First-principles data

r2SCAN predicts that neutral Li in an interstitial position (Liᵢ) in NbSi₄C₅ in No. 156 (70-atom simulation cell) has a density of states within about 0.4 eV of the Fermi level of 0.181 states/eV per atom.
HSEsol predicts that the (010) surface of Na2CrF4 in P21/c (18.7 Å film) has a largest spin moment on one atom of 3.720 μB.
PBEsol predicts that Au substituting for Pd (Au_Pd) (next to 8 Fe and 4 Pd) in Ni₃Pd₂Fe₂Mn₃ in No. 99 (12.5% Au doping) has a lattice constant a of 2.714 Å, a lattice constant c of 16.90 Å, a mean distance from the doped site to its 12 nearest neighbours of 2.699 Å and a change in volume per atom of 0.752 %.
HSE06 predicts that the (0001) surface plane of triiron silicide in No. 194 (4.1 Å thick film) has a calculated band gap of 0.00 eV. When bulk Fe3Si (Fm-3m) is measured, the band gap is 0 eV (metallic, no gap).
LDA predicts that the (110) surface of BaSrPdAg in F-43m (8.1 Å film) has a density of states within about 0.2 eV of the Fermi level of 0.638 states/eV per atom.
PBEsol predicts that the (010) surface plane of SnAg₂Se₃ in No. 36 (3.7 Å thick film) has an electron affinity of 4.37 eV.
HISS+SOC gives the (110) surface plane of ZnCaTeO₅ in No. 15 (10.1 Å thick film) (remark: doubtful: it includes the strain energy of another functional's geometry) a surface energy of 0.80 J/m2.
HSE06 gives cadmium pyrotantalate in No. 12 a median energy of the optical transitions of 9.470 eV.
PBEsol gives Zn substituting for Al (Zn_Al) (next to 1 As and 3 P) in Al₆P₅As in No. 21 (1 out of 24) a calculated widest gap near the Fermi level of 1.273 eV and a calculated gap between filled and empty levels of 0.000 eV.
LDA predicts that a neutral missing Al atom (V_Al) (site 3 of 3) in Al₅Ga₂P₇ in No. 44 (28-atom simulation cell) (remark: doubtful) has a net spin moment of the cell of 1.096 μB.
WC predicts that zinc diphosphide in No. 33 (remark: doubtful) has a hole mass (harmonic mean over directions) of 0.400 m_e. Experimentally, ZnP2 (P21/c) has a hole mass of 4.27 m_e (along a, exciton reflectivity and transmission spectra).
r2SCAN gives the (110) surface plane of NiPt₃Fe₄ in No. 123 (3.8 Å thick film) a surface energy of 2.23 J/m2.